Simulation summary

crystal; symmetry; system; measured; functional; remark; result
rock salt titanium monocarbide; -; -; shear modulus = 186 GPa (single crystal, 298 K), Young's modulus = 450 GPa (fibre), C11 = 500 GPa (cubic, single crystal, 298 K), C12 = 113 GPa (NaCl structure), C44 = 178 GPa (halite, single crystal); optB88-vdW; -; "N(E) within ~0.2 eV of EF 0.148 states/eV per atom; Hill-averaged shear modulus GH 179.9 GPa; Young's modulus E in the Hill approximation 436.7 GPa; elastic stiffness coefficient c11 517.6 GPa; elastic stiffness coefficient c12 122.5 GPa; elastic stiffness coefficient c44 169.0 GPa"
NbTa3C4; Pm-3m; -; -; PET-OMAD-S (machine-learned potential); -; "Hill-averaged shear modulus GH 148.9 GPa; Young's modulus E in the Hill approximation 383.1 GPa; maximum phonon frequency at Γ (simulation cell) 624.5 1/cm; excess enthalpy over a mechanical mixture of Fm-3m TaC and Fm-3m NbC -2.995 meV/atom; VRH Poisson's ratio 0.286; longitudinal wave velocity of the polycrystalline aggregate 6.197 km s⁻¹"
AgGaTe2; I-42d; -; volume = 29.51 Å³/atom (diffraction); PBE; -; volume per atom 32.3 Å³/atom
gallium antimonide-I; -; (001) plane strained biaxially by +2%, remaining dimensions unchanged; -; PBE; -; lowest zone-center optical phonon frequency (negative if imaginary) 207.0 1/cm
ZrCO4; I4_1/amd; -; -; PBEsol; -; "lowest zone-center optical phonon frequency (negative if imaginary) 118.4 1/cm; direction-averaged optical dielectric constant 4.562; average linear thermal expansion coefficient at 300 K 4.481 10⁻⁶/K; linear thermal expansivity normal to the c-axis at 300 K 5.553 10⁻⁶/K; linear expansion coefficient α∥c at 300 K 2.336 10⁻⁶/K; Grüneisen coefficient at a temperature of 300 K 1.034"
wurtzite zinc(II) sulfide; P6_3mc; -; -; Stillinger-Weber (force field); -; lowest zone-center optical phonon frequency (negative if imaginary) 84.96 1/cm
2H-tin(IV) sulfide; -; (0001) in-plane biaxial strain of +0.5%; unstrained SnS2 (P-3m1): highest zone-centre phonon = 339 cm⁻¹ (single crystal, room-temperature far-infrared reflectivity); PBE+D3(BJ); without LO-TO splitting; highest optical phonon frequency at Γ 329 1/cm
antifluorite potassium monoxide; -; -; -; PBE0; -; calculated E_gap 3.90 eV